Computed values

NiCuF6 (space group R-3) by r2SCAN (remark: doubtful) => a 4.815 Å, unit-cell edge length c 12.96 Å, ρ 4.522 g/cc, average nearest-neighbor distance 1.836 Å, shortest nearest-neighbor distance 1.824 Å
tetragonal MgFe₄Sn₆ (space group I4̄2m) by r2SCAN => a 6.811 Å, unit-cell edge length c 9.530 Å, ρ 7.211 g/cc, average nearest-neighbor distance 2.596 Å, shortest nearest-neighbor distance 2.439 Å
B1 lead selenide by r2SCAN => a 6.178 Å; vs experiment: a = 6.12 Å (cF8)
cubic ScNi₂In (space group Fm3̄m), point defect Ta_Sc, 1 in 8 by r2SCAN => a 6.213 Å, average distance from the dopant site to its 8 nearest neighbors 2.586 Å, relative change in volume per atom -0.453 %
Sn3Ge2Si7 (space group Pm), P substituting for Ge (next to 3 Si and 1 Sn), 1 in 8 by r2SCAN => a 7.086 Å, b-axis length 4.069 Å, unit-cell edge length c 9.859 Å, average distance from the dopant site to its 4 nearest neighbors 2.428 Å, relative change in volume per atom -0.345 %
trigonal ordered InP₀.₅Sb₀.₅ (space group P3m1), point defect Se_P, 1 in 9 by r2SCAN => a 4.436 Å, unit-cell edge length c 7.229 Å, average distance from the dopant site to its 4 nearest neighbors 2.805 Å, relative change in volume per atom 1.641 %
trigonal Li₂CeN₂ (space group P3̄m1) by PBEsol => a 3.559 Å, unit-cell edge length c 5.394 Å; vs experiment: a = 3.557, c = 5.496 Å
trigonal platinum ditelluride (PtTe₂) (space group P3̄m1), point defect Zn_Pt, 1 in 9 by r2SCAN => a 4.047 Å, unit-cell edge length c 5.547 Å, average distance from the dopant site to its 6 nearest neighbors 2.779 Å, relative change in volume per atom 0.310 %
chalcopyrite silver thiogallate, point defect Bi_Ag, 12.5% Bi by r2SCAN => a 5.849 Å, unit-cell edge length c 10.27 Å, relative change in volume per atom 1.996 %
Hf2CSb (space group R-3m) by r2SCAN => a 3.435 Å, unit-cell edge length c 20.66 Å
orthorhombic SrGaSb (space group Pnma) by r2SCAN => a 8.225 Å, b-axis length 4.860 Å, unit-cell edge length c 9.222 Å, ρ 5.028 g/cc, average nearest-neighbor distance 2.926 Å, shortest nearest-neighbor distance 2.687 Å
monoclinic Sr₂LaCu₉ (space group C2/m), point defect Li_Cu (site 3 of 3), 1 in 27 by r2SCAN => a 9.191 Å, b-axis length 5.317 Å, unit-cell edge length c 9.055 Å, average distance from the dopant site to its 7 nearest neighbors 2.679 Å, relative change in volume per atom 0.910 %
Ti2V2AlN3 (space group P63/mmc), S substituting for N (next to 6 Ti), 16.7% S by r2SCAN => a 2.989 Å, unit-cell edge length c 23.47 Å, average distance from the dopant site to its 6 nearest neighbors 2.501 Å, relative change in volume per atom 6.560 %
monoclinic Zr₃Ta₅C₈ (space group Cm) by r2SCAN => a 5.567 Å, b-axis length 3.214 Å, unit-cell edge length c 21.13 Å
chalcopyrite cadmium germanium arsenide, point defect Cu_Ge, 1 in 8 by r2SCAN => a 5.945 Å, unit-cell edge length c 11.33 Å, average distance from the dopant site to its 4 nearest neighbors 2.351 Å, relative change in volume per atom -0.933 %
hexagonal CaMg₃ (space group P6₃/mmc), point defect Sr_Ca, 1 in 12 by r2SCAN => a 6.879 Å, unit-cell edge length c 5.297 Å, average distance from the dopant site to its 12 nearest neighbors 3.488 Å, relative change in volume per atom 0.987 %
CdGa2O4 (space group Ama2), N substituting for O (site 1 of 3), 1 in 24 by r2SCAN => a 8.368 Å, b-axis length 8.430 Å, unit-cell edge length c 5.296 Å, average distance from the dopant site to its 2 nearest neighbors 1.897 Å, relative change in volume per atom 0.654 %
Mg2CdZn2O5 (space group I-4m2), Sb substituting for Cd, 1 in 5 by r2SCAN => a 3.300 Å, unit-cell edge length c 23.33 Å, average distance from the dopant site to its 4 nearest neighbors 2.129 Å, relative change in volume per atom 0.746 %
Heusler MnFe2Al (space group Fm-3m) by PBEsol (remark: not the ground state) => a 5.621 Å, ρ 7.239 g/cc, average nearest-neighbor distance 2.434 Å, shortest nearest-neighbor distance 2.434 Å; vs experiment: a = 5.816 Å (experiment)
tetragonal MgCe₂Si₂ (space group P4/mbm) by PBEsol => a 7.212 Å, unit-cell edge length c 4.269 Å
hexagonal SmCuSi (space group P6₃/mmc) by PBEsol => a 4.083 Å, unit-cell edge length c 8.160 Å; vs experiment: a = 4.185, c = 7.669 Å (diffraction)
stannite-type Cu₂HgSnSe₄, point defect Mg_Sn, 1 in 4 by r2SCAN => a 5.818 Å, unit-cell edge length c 11.57 Å, average distance from the dopant site to its 4 nearest neighbors 2.547 Å, relative change in volume per atom -0.942 %
monoclinic PdCo₃SiGe₃ (space group Cm) by r2SCAN => a 11.66 Å, b-axis length 3.584 Å, unit-cell edge length c 5.441 Å
rhombohedral NiAu₄Sn₁₀ (space group R3̄m) by r2SCAN => a 4.569 Å, unit-cell edge length c 60.32 Å, ρ 9.291 g/cc, average nearest-neighbor distance 2.814 Å, shortest nearest-neighbor distance 2.659 Å
trigonal SrAuSi (space group P3m1) by r2SCAN => a 4.283 Å, unit-cell edge length c 4.634 Å
Ba3V2O8 (space group R-3m), Zr substituting for V, 1 in 4 by r2SCAN => a 5.856 Å, unit-cell edge length c 21.39 Å, average distance from the dopant site to its 4 nearest neighbors 1.953 Å, relative change in volume per atom 2.960 %
cubic Cu₃SbSe₄ (space group P4̄3m), point defect As_Sb, 1 in 4 by r2SCAN => a 5.632 Å, average distance from the dopant site to its 4 nearest neighbors 2.487 Å, relative change in volume per atom -1.373 %
monoclinic Ta₃RhCo₈ (space group P2/m), point defect Nb_Ta (next to 10 Co and 2 Rh), 1 in 6 by r2SCAN => a 5.144 Å, b-axis length 3.634 Å, unit-cell edge length c 8.116 Å, average distance from the dopant site to its 12 nearest neighbors 2.578 Å, relative change in volume per atom 0.021 %
trigonal ordered Sn₀.₃₁₂₅Ge₀.₄₃₇₅Si₀.₂₅ (space group P3m1), point defect Sb_Sn (next to 3 Si and 1 Sn), 1 in 15 by r2SCAN => a 4.168 Å, unit-cell edge length c 27.49 Å, average distance from the dopant site to its 4 nearest neighbors 2.680 Å, relative change in volume per atom 0.556 %
MgIr₂Sn₂, (101̄0) slab, about 12 Å thick (on the ordered crystal's own axes) by PBEsol => a 4.461 Å, b-axis length 5.408 Å, average nearest-neighbor distance 2.637 Å, vertical distance between the top and bottom atoms 10.29 Å
monoclinic silicon diselenide (SiSe₂) (space group P2₁/c) by HSE06+D3 => a 6.544 Å, b-axis length 17.11 Å, unit-cell edge length c 6.238 Å, β (conventional cell) 102.2 deg
ilmenite-type zinc metatitanate, point defect Ni_Zn, 25% Ni by HSE06 => a 5.056 Å, unit-cell edge length c 13.88 Å, average distance from the dopant site to its 6 nearest neighbors 2.089 Å, relative change in volume per atom -0.690 %